Calculated properties

## Sn2CSi5 (space group Cmm2), -2.25% uniaxial strain along [010], other dimensions held
PBE0 results
remark: doubtful: the k-points may have missed a band edge, or a crossing of bands
calculated E_g^dir: 0.357 eV

## ZnSiPAs (space group R3m), -1% biaxial strain in the (0001) plane
PBE results
N(E_F): 0.288 states/eV per atom
⟨v_F⟩: 4.391 10⁵ m/s
strain energy E_s: 1.995 meV/atom
mean in-plane stress σ_∥ (positive = tensile): -1.437 GPa

## LiAgGeS3 (space group P21)
r2SCAN results
volume: 21.2 Å^3/atom

## ZrRu2Nb2N5 (space group Imm2)
PBE results
formation enthalpy: -0.49 eV per atom

## ordered Si2.5Ge0.5N4 (space group Cc), -2.4% uniaxial strain along [100]
PBEsol results
remark: doubtful
hole eff. mass (directional harmonic avg.): 1.424 m₀

## NiPd2In (space group F-43m), at 6 GPa
PBE results
electronic DOS in a window of about ±0.2 eV centered on the Fermi energy: 0.545 states/eV per atom
⟨v_F⟩: 4.958 10⁵ m/s

## TiCoIrAl (space group Pmmm)
revPBE results
calculated bandgap energy: 0.00 eV

## cubic SrZrO3 (space group Pm-3m), +3% biaxial strain in the (111) plane
TPSS results
average electron effective mass: 0.49 m₀

## TiTaW6 (space group Pmmm), +1.6% biaxial strain in the (001) plane, other dimensions held
r2SCAN results
average nearest-neighbour interatomic distance: 2.776 Å
d_min(W–first shell): 2.766 Å
d_max from W to its first coordination shell: 2.809 Å

## 4H-carborundum (space group P63mc), +2.4% uniaxial strain along [1-100], other dimensions held
PBE+D3 results
strain energy E_s: 9.129 meV/atom
σ_uniaxial (tensile > 0): 11.54 GPa

## SnSrTi2O6 (space group Fm-3m)
r2SCAN results
remark: doubtful
hole eff. mass (directional harmonic avg.): 0.705 m₀

## ordered Ga0.4Al0.6P (space group R3m)
LDA results
crystallographic density D_x: 3.123 g/cm3
average nearest-neighbour interatomic distance: 2.346 Å
lattice parameter a: 3.836 Å
unit-cell parameter c: 46.98 Å
P-site bond length averaged over the 4 nearest neighbours: 2.349 Å

## LiC (space group P63/mmc)
PBEsol results
volume: 11.0 Å^3/atom
experimental value: LiC (Immm): volume 11.99 Å³/atom (diffraction)

## EuOs4Sb12 (space group Im-3)
r2SCAN results
volume: 24.2 Å^3/atom

## Si8C7Ge (space group Pm), +2.25% uniaxial strain along [001], other dimensions held
PBE results
average nearest-neighbour interatomic distance: 1.934 Å
d_min(C–first shell): 1.880 Å
d_max from C to its first coordination shell: 2.033 Å

## Fe3AlB6O15 (space group R3)
PBE+U results
net magnetic moment μ: 0.20 Bohr magnetons per atom

## Sr2TiMnO6 (space group Fm-3m), +2.4% biaxial strain in the (001) plane, other dimensions held
LDA results
remark: doubtful
average electron effective mass: 0.52 m₀

## Ga7P4As3 (space group R3), -0.5% biaxial strain in the (0001) plane
PET-MAD-S 1.6 (machine-learned potential) results
volume: 21.1 Å^3/atom

## Cd2Ga2O5 (space group P-3m1)
LDA results
remark: without LO-TO splitting
top zone-centre optical mode: 539 1/cm

## TlGaTe2, sheet
PBEsol results
average nearest-neighbour interatomic distance: 2.694 Å
thickness between the outermost atoms: 5.330 Å
lattice parameter a: 4.192 Å
Te-site bond length averaged over the 3 nearest neighbours: 2.780 Å

## ZrWMo2S8 (space group Pmm2), +2% uniaxial strain along [100]
PBE+D3(BJ) results
strain energy E_s: 3.931 meV/atom
σ_uniaxial (tensile > 0): 3.442 GPa

## AlF3 (space group Pm-3m), +1.5% biaxial strain in the (111) plane, other dimensions held
HSE06@PBE results
calculated bandgap energy: 9.74 eV
experimental value: unstrained AlF3 (R-3c): band gap 11.0 eV (approximate value)

## Hf2Ta3NbC6 (space group Pm)
r2SCAN results
electronic DOS in a window of about ±0.4 eV centered on the Fermi energy: 0.264 states/eV per atom

## Li2TaNbO6 (space group R3), -1% uniaxial strain along [0001]
PBEsol results
lattice parameter a: 5.153 Å
unit-cell parameter c: 13.66 Å
crystallographic density D_x: 6.088 g/cm3
average nearest-neighbour interatomic distance: 1.932 Å
d_min(Nb–first shell): 1.899 Å
d_max from Nb to its first coordination shell: 2.077 Å